Q: What does r2SCAN meta-GGA give for AlCu8 (I4/mmm)?
A: The bulk modulus is 158 GPa.

Task: estimate the DFT (PBEsol) result for Al14Mg5P24Si5 (P1).
Answer: bulk modulus 82 GPa

Task: estimate the r2SCAN meta-GGA result for Be2C2Mo (P63/mmc).
Answer: bulk modulus 277 GPa

Q: What does r²SCAN+rVV10 give for AlI2InTe2 (Pc)?
A: The bulk modulus is 20 GPa.

Task: estimate the r2SCAN meta-GGA result for B2Ir2Nb (C2/m).
Answer: bulk modulus 238 GPa

Task: estimate the r²SCAN+rVV10 result for S4Tm3 (Pmmm).
Answer: bulk modulus 79 GPa

Q: What does r2SCAN meta-GGA give for Ca3Cu2Sb4Zn2 (P-3m1)?
A: The bulk modulus is 55 GPa.

Q: What does r2SCAN meta-GGA give for AlFeNbRu (P4/nmm)?
A: The bulk modulus is 236 GPa.

Task: estimate the r²SCAN+rVV10 result for ordered W0.5Mo0.5O3 (Pm).
Answer: bulk modulus 70 GPa

Task: estimate the r2SCAN meta-GGA result for GeNdZn4 (P-6m2).
Answer: bulk modulus 80 GPa

Q: What does r²SCAN+rVV10 give for Mg3Al2N4 (C2/c)?
A: The bulk modulus is 143 GPa.

Q: What does r2SCAN meta-GGA give for GeNb3O3Br8F (P1)?
A: The bulk modulus is 12 GPa.

Task: estimate the r2SCAN meta-GGA result for YWN3 (Pnma).
Answer: bulk modulus 141 GPa

Task: estimate the r2SCAN meta-GGA result for Cu3Ga (P63/mmc).
Answer: bulk modulus 150 GPa

Task: estimate the r²SCAN+rVV10 result for S2W (Pnnm).
Answer: bulk modulus 91 GPa
Experiment gives S2W (P63/mmc) a bulk modulus of 61 GPa.

Q: What does r2SCAN meta-GGA give for rock-salt CTi?
A: The bulk modulus is 264 GPa.
Measurements on it find a bulk modulus of 242 GPa (cubic, polycrystal, 293 K).

Task: estimate the r²SCAN+U result for LiNbO3-type MnO3Ti.
Answer: bulk modulus 171 GPa
Experimentally, it has a bulk modulus of 158 GPa (LiNbO3 structure (MnO3Ti II), isothermal).

Task: estimate the r2SCAN meta-GGA result for GaPSe4 (I-4).
Answer: bulk modulus 22 GPa

Q: What does r2SCAN meta-GGA give for AlBO3 (C2/m)?
A: The bulk modulus is 255 GPa.
Experiment gives AlBO3 (R-3c) a bulk modulus of 207.2 GPa (synchrotron powder XRD in a diamond anvil cell at room temperature).

Q: What does r2SCAN meta-GGA give for KNaNb2O6 (R3)?
A: The bulk modulus is 107 GPa.
Measurements on KNaNb2O6 (alloy, Amm2) find a bulk modulus of 120.3 GPa (98% dense, resonant ultrasound spectroscopy).

Q: What does r2SCAN meta-GGA give for CuKO4Y2 (P-3m1)?
A: The bulk modulus is 100 GPa.

Q: What does DFT (PBEsol) give for Ni2InP (Pmmn)?
A: The bulk modulus is 135 GPa.

Task: estimate the r²SCAN+rVV10 result for Rb2AgAlSb2 (Ibam).
Answer: bulk modulus 25 GPa

Task: estimate the r²SCAN+rVV10 result for AsBi3 (R-3m).
Answer: bulk modulus 38 GPa